Within r2SCAN+D3(BJ), C$_{36}$H$_{22}$Br$_{3}$N$_{10}$ in P$\bar{1}$, No. 2 (0.5 GPa) is found to have a volume per atom of 11.3 Å3/atom. Experimentally, C36H22Br3N10 (P-1) at ambient pressure has a volume of 12.88 Å³/atom (293 K, diffraction).
Within PBEsol, Li$_{2}$Al$_{2}$SiS$_{6}$ in Cc, No. 9 (remark: doubtful) is found to have a m$_{h}$* (harmonic average over directions) of 0.886 m_e.
C$_{4}$H$_{10}$N$_{2}$O$_{4}$ in P2$_{1}$2$_{1}$2$_{1}$, No. 19 was studied in PET-MAD-S 1.6+D3(BJ) (machine-learned potential), where its volume per atom equals 7.8 Å3/atom. Experimentally, C4H10N2O4 (P212121) has a volume of 8.11 Å³/atom (diffraction).
Ag$_{2}$AuIn$_{4}$ in C2/m, No. 12 was studied in PBEsol, where its formation energy from the elements equals -0.07 eV/atom.
LaNiGe in P6$_{3}$/mmc, No. 194 was studied in r²SCAN, where its formation energy from the elements equals -0.77 eV/atom.
CdTeSe$_{2}$ in C2/m, No. 12 was studied in rev-vdW-DF2, where its formation energy from the elements equals -0.22 eV/atom.
Hg$_{2}$Be$_{2}$S$_{3}$Te in Cm, No. 8 was studied in HSE06, where its calculated energy band gap equals 1.52 eV.
Within GAM, Hg$_{4}$ZnSe$_{4}$Te in Imm2, No. 44 is found to have a formation energy from the elements of -0.13 eV/atom.
Within PBEsol+DMFT, FeNb$_{2}$Ga$_{2}$ in P4/mbm, No. 127 is found to have a highest long-lived on-site d-electron moment in the paramagnetic (PM) phase of 2.059 μB and a highest instantaneous on-site magnetic moment of the d electrons of 2.450 μB.
C$_{6}$H$_{9}$N$_{5}$Pd in P$\bar{1}$, No. 2 (2 GPa) was studied in DD-r2SCANH, where its calculated minimum direct band gap equals 6.118 eV.
wurtzite magnesium telluride was studied in HSE03, where its calculated minimum direct band gap equals 3.112 eV and its m$_{h}$* (harmonic average over directions) equals 0.471 m_e. Experiment gives MgTe (P63mc) a band gap of 3.49 eV (β, wurtzite, direct).
Within PBEsol, MgCr$_{5}$Te$_{8}$ in F$\bar{4}$3m, No. 216 is found to have a calculated energy band gap of 0.00 eV.
LaCoSnN in P4/nmm, No. 129 was studied in PBEsol, where its volume per atom equals 17.6 Å3/atom.
Within r2SCAN+D3(BJ), C15H10O2 in P-1 is found to have a cell length b of 9.279 Å, a c lattice constant of 14.73 Å, a density ρ of 1.482 g cm⁻³ and an average nearest-neighbor distance of 1.148 Å. When it is measured, a = 3.89, b = 9.384, c = 14.852 Å (single crystal, 296 K, single-crystal X-ray diffraction, on the paper's own axes).
Within PET-OMAD-S (machine-learned potential), Mg$_{5}$RhZn in P4/mmm, No. 123 is found to have a lowest ω$_{opt}$(Γ) (< 0 if imaginary) of 98.57 cm^-1.
AuCd4 in I4/mmm was studied in PBEsol, where its density of states N(E) averaged over approximately E$_{F}$ ± 0.2 eV equals 0.379 states/eV per atom.